Calculated properties

Calculations on a neutral vacancy on the Mn sublattice (V_Mn) (10-fold site) in BiSnMn6 [P-6m2, #187] (24-atom simulation cell) with r2SCAN yield a mean density of states in a window of roughly ±0.4 eV centred on EF of 0.850 states/eV per atom, a spin polarization around the Fermi energy of -21.33 %, a net spin magnetization integrated over the cell of 54.69 μB and a highest spin magnetic moment among all atomic sites of 3.506 μB.
With PBE, we obtain for a neutral native N interstitial (N_i) in In2ScYN4 [Pmmm, #47] (32-atom supercell, referenced to the pure elements) (remark: doubtful: it includes the strain energy of another functional's geometry) an E_form of 2.69 eV.
With PBEsol, we obtain for Sn on the Ge site (Sn_Ge) (site 1 of 2) in ordered Ge0.3Si0.7 [C2, #5] (1 in every 9 substituted) (remark: doubtful: it includes the strain energy of another functional's geometry) an energy of substitution of 0.40 eV.
With HSE06@PBE, we obtain for Ga3Al5P7Sb [Cm, #8] a calculated band gap of 1.14 eV.
Calculations on a neutral vacancy on the O sublattice (V_O) (site 4 of 4) in ZnMg2O3 [P2/m, #10] (48-atom supercell, referenced to the pure elements) with SevenNet-0 (machine-learned potential) yield an E_form of 6.13 eV.
In experiments on CdS (P63mc), the band gap is 2.42 eV. With PBE+D3, we obtain for hexagonal CdS a calculated width of the largest electronic gap close to EF of 1.159 eV and a calculated HOMO-LUMO energy gap ΔEHL of 1.159 eV.
With PBEsol, we obtain for an Ag2Au(0001) slab [P-3m1, #164] (thickness t = 7.2 Å) an electron work function of 4.76 eV.
With PBE, we obtain for a (111) surface slab of PtFe3 (~9 Å thick, outermost Fe replaced by Mn) (remark: doubtful) an electron work function of 4.57 eV.